fcc Ne: theory against experiment

Density. Calculations give 1.5 g/cm³ with rev-vdW-DF2. In the lab it is 1444 kg/m³, or 1.444 g/cm³ (solid, solid) and 1.51 g/cm³ (fcc, 4 K).

Band gap. Calculations give 11.57 eV with rev-vdW-DF2 and 14.35 eV with HSE. Measurements give 21.42 eV (solid, exciton absorption spectrum), 17.59 eV (optical gap, n=1 exciton in vacuum-ultraviolet absorption) and 21.58 eV (solid).